monoclinic TaTiGeSi₃ (C2, No. 5) by DFT-PBE => average distance from the Ta site to its 10 nearest neighbors 2.732 angstrom
Hf₃ZrSe₄Te₄, 2D form, +1.5% in-plane biaxial strain by DFT-PBE => E_strained − E_unstrained 3.646 meV per atom, mean normal membrane stress (tension positive) 0.707 N/m
3R-MoS₂ (R3m, No. 160) by DFT (LDA) => volume per atom 17 Å3/atom [expt.: volume 17.73 Å³/atom (diffraction)]
monoclinic Ge₂SiN₄ (Cc, No. 9), (001)-plane biaxial strain: -2.4% by PET-OMAD-S+D3(BJ) (machine-learned potential) => E_strained − E_unstrained 17.68 meV per atom, direction-averaged in-plane stress σip (positive for tension) -11.39 GPa
orthorhombic W₅Ta (Cmmm, No. 65) by MACE-MPA-0 (machine-learned potential) => volume per atom 16 Å3/atom
trigonal GeSb₄Te₇, under biaxial strain of +2.4% in the (0001) plane, other dimensions fixed by rev-vdW-DF2 => E_strained − E_unstrained 10.43 meV per atom, direction-averaged in-plane stress σip (positive for tension) 2.096 GPa
tetragonal CoIn₂Ni (P4/mmm, No. 123) by DFT-PBE => heat of formation 0.0 eV per atom
AuIn2 (I4/mmm), on the lattice of CuIn2 by RPBE => DOS near EF (about ±0.2 eV) 0.375 states/eV per atom, average Fermi velocity 12.38 10⁵ m/s
orthorhombic Y₂Se₂HI (Pmm2, No. 25) by PBE+D3(BJ) => volume per atom 23 Å3/atom
monoclinic MoSeS (C2/m, No. 12), (100)-plane biaxial strain: +2% by PBE+D3(BJ) => E_strained − E_unstrained 10.66 meV per atom, direction-averaged in-plane stress σip (positive for tension) 4.625 GPa
monoclinic CaTiMn₄Si₄ (C2/m, No. 12) by DFT-PBEsol => average distance from the Ti site to its 16 nearest neighbors 2.997 angstrom
Mn2NbMoO8 (Pm) by PET-OMat-S (machine-learned potential) => volume per atom 12 Å3/atom
Mg5Ag (R32) by DFT-PBEsol (remark: doubtful) => DOS near EF (about ±0.2 eV) 0.292 states/eV per atom
tetragonal Fe₂CoNi (I4̄m2, No. 119), +1.2% strain applied along the [110] axis by DFT-PBEsol => net spin moment 1.8 μ_B/atom
rock-salt InP (Fm-3m) by GFN1-xTB (tight binding) => bulk modulus K 100 GPa [expt.: bulk modulus 130 GPa (6-coordinate, high-pressure phase)]
orthorhombic Ba₂ZrTiO₆ (Amm2, No. 38), (001)-plane biaxial strain: +3% by GLLB-SC (remark: doubtful) => direction-averaged hole mass mh (harmonic mean) 1.640 mₑ
tetragonal W₃MoSe₁₂ (P4, No. 75) by GFN1-xTB (tight binding) => volume per atom 26 Å3/atom
monoclinic CoAu₂Cu (C2/m, No. 12), shear strain of +6.75% between the [100] and [010] directions by DFT-PBEsol => net spin moment 0.4 μ_B/atom
monoclinic TeMoO₆ (P2₁/m, No. 11) by rev-vdW-DF2 => mass density 5.326 g/cm3, ⟨dNN⟩ 1.837 angstrom, a-axis length 3.822 angstrom, length of lattice vector b 3.810 angstrom, unit cell dimension c 13.69 angstrom, β (conventional cell) 90.92 deg
tetragonal Bi₂O₂Se (I4/mmm, No. 139), (110)-plane biaxial strain: +0.8% by DFT-PBEsol => volume per atom 18 Å3/atom [expt.: unstrained Bi2O2Se (I4/mmm): volume 18.49 Å³/atom (diffraction)]
orthorhombic AuBiF₄ (Cmmm, No. 65) by PBE+D3(BJ) => computed bandgap energy 0.5 eV
cubic CsPbF₃, +1.5% strain applied along the [001] axis by DFT-HSE06 => computed lowest direct bandgap 3.696 eV
monoclinic Li₃Mn₁₄Ag (Cm, No. 8) by DFT-PBE => net spin moment 0.4 μ_B/atom
Ag2Cu2Al (R3m) by PET-MAD-S 1.6 (machine-learned potential) => volume per atom 15 Å3/atom
monoclinic TiIrSi₂ (P2₁/m, No. 11), (001)-plane biaxial strain: +1% by DFT-r2SCAN => a-axis length 4.732 angstrom, length of lattice vector b 4.021 angstrom, unit cell dimension c 6.099 angstrom, mass density 8.613 g/cm3, ⟨dNN⟩ 2.445 angstrom, shortest Ir–X distance (X in the first shell) 2.434 angstrom
HfSn₃S₈, 2D form, +1% in-plane biaxial strain by DFT (LDA) => CBM depth below vacuum 6.1 eV
monoclinic Pt₂Pd₂Si₃Ge (Pm, No. 6) by PBEsol+SOC => DOS near EF (about ±0.2 eV) 0.282 states/eV per atom
ferroelectric orthorhombic HfO₂ by MACE-MPA-0 (machine-learned potential) => shear modulus (VRH average) 104.6 GPa, VRH Young's modulus 268.7 GPa [expt.: HfO2 (P21/c): shear modulus 109.2 GPa (powder, sonic resonance at room temperature); HfO2 (monoclinic, P21/c): Young's modulus 240 GPa (298 K)]
tetragonal Cs₂Sn₂Cl₃Br₃ (P4mm, No. 99), uniaxial ε_[100] = +1.6%, ε⊥ = 0 by HSE06@PBE => computed lowest direct bandgap 1.143 eV [expt.: unstrained CsSnCl1.5Br1.5 (alloy, Pm-3m): band gap 2.26 eV (diffuse reflectance)]
monoclinic Mo₃ReS₅Se₃ (Pm, No. 6), (001)-plane biaxial strain: +1.5% by PBE+D3(BJ) => volume per atom 18 Å3/atom
hexagonal Mo₃InTe₃ (P6₃/m, No. 176), -1% strain applied along the [112̄0] axis by PET-OMAD-S (machine-learned potential) (remark: without LO-TO splitting) => highest-frequency Γ mode without LO–TO splitting 267 1/cm
cubic HfPd₅ (F4̄3m, No. 216) by optB88-vdW (remark: doubtful: it includes the strain energy of another functional's geometry) => heat of formation -0.4 eV per atom